Computed values

| formula | symmetry | system | functional | remark | result | measured |
|---|---|---|---|---|---|---|
| MgZn₂O₃ | P3m1 | - | PBE | - | energy of formation -1.84 eV per atom | - |
| ZrSiC₂ | P3m1 | ε_biax = -0.8% in the (0001) plane | LDA | - | hole mass (harmonic mean over directions) 1.047 m_e | - |
| SnGeSi₄O₁₂ | C2 | ε_biax = -1% in the (001) plane | rigid-ion Morse (force field) | - | volume 14.0 Å³ per atom | - |
| Sm2V12AlSi11 | P-6m2 | - | PBE | - | lattice constant a 5.182 Å; lattice constant c 16.76 Å | - |
| In₃TeSeS | Cm | at a pressure of 1.5 GPa | r2SCAN+D3(BJ) | - | lattice constant a 20.19 Å; lattice constant b 4.026 Å; lattice constant c 9.687 Å; density 5.490 g/cm³; mean distance to the nearest neighbour 2.614 Å; shortest distance from In to its first shell of neighbours 2.513 Å | - |
| zinc blende GaSb | - | ε_biax = +3% in the (001) plane | PBEsol | - | volume 29.4 Å³ per atom | - |
| CsKPdF₆ | F4̄3m | - | PET-OMAD-S+D3(BJ) (machine-learned potential) | - | shear modulus (Hill average) 8.00 GPa; Young's modulus (Hill average) 21.10 GPa; elastic constant C11 29.32 GPa; elastic constant C12 14.41 GPa; elastic constant C44 8.38 GPa | - |
| MgCdZnO₃ | P3m1 | ε_[11̄00] = +1.5%, uniaxial | PBE+D3(BJ) | doubtful | hole mass (harmonic mean over directions) 1.183 m_e | - |
| epsilon-FeSi | P2₁3 | - | LAK | - | shear modulus (Hill average) 168.8 GPa; Young's modulus (Hill average) 411.2 GPa; elastic constant C11 450.3 GPa; elastic constant C12 138.8 GPa; elastic constant C44 178.2 GPa | shear modulus 116.5 GPa (ultrasonic interferometry with synchrotron X-rays), Young's modulus 310 GPa, C11 316.7 GPa (single crystal, 300 K), C12 113 GPa (single crystal, 300 K), C44 125.2 GPa (single crystal, 300 K) |
| L1₁-ordered PtCu | - | at a pressure of 12 GPa | LAK | - | volume 13.5 Å³ per atom | - |
| CdZnCrO₄ | P4₃22 | - | r2SCAN | - | net moment 0.29 μB per atom | - |
| InGa₃Al₂N₆ | P3m1 | +2.25% biaxial strain in (0001), no Poisson relaxation | PBE | - | hole mass (harmonic mean over directions) 0.680 m_e; energy relative to the unstrained cell 14.38 meV/atom; mean in-plane stress, positive in tension 8.244 GPa | - |
| HgBa₂Ca₂Pd₃O₈ | P4/mmm | - | LDA | - | calculated band gap 0.00 eV | - |
| RbAsF₆ | R3̄ | - | r2SCAN | - | energy of formation -2.66 eV per atom | - |
| wurtzite BeSe | - | +3% biaxial strain in (0001), no Poisson relaxation | PBEsol | - | calculated band gap 3.21 eV | unstrained BeSe (F-43m): band gap 4.2 eV |
| NbMoN₂ | P6̄m2 | - | PBE | - | density of states within about 0.2 eV of the Fermi level 0.460 states/eV per atom; mean Fermi velocity 4.756 10⁵ m/s | - |
| HgNiCl₄ | - | sheet | HSE06 | - | ionization potential 8.18 eV | - |
| Ti8BiO7 | Cmmm | -1.2% biaxial strain in the (001) plane | PBE | - | net moment 0.03 μB per atom | - |
| Cs₂PtGe₂ | P3̄m1 | - | MS2 | - | calculated smallest direct gap 0.353 eV | - |
| alpha-CsSnI₃ | Pm3̄m | - | HSE06@PBE | - | calculated band gap 0.83 eV | - |
| LiFeS₂ | P3̄m1 | - | WC | - | largest spin moment on one atom 0.888 μB | - |
| CsBaMnO3 | Cmce | - | PBE+U | - | energy of formation -2.20 eV per atom | - |
| GeSi₅N₈ | Pm | ε_biax = -1.5% in the (100) plane | LDA | - | volume 10.4 Å³ per atom | - |
| PbBi₂ZrO₆ | R32 | - | PBEsol | - | volume 16.3 Å³ per atom | - |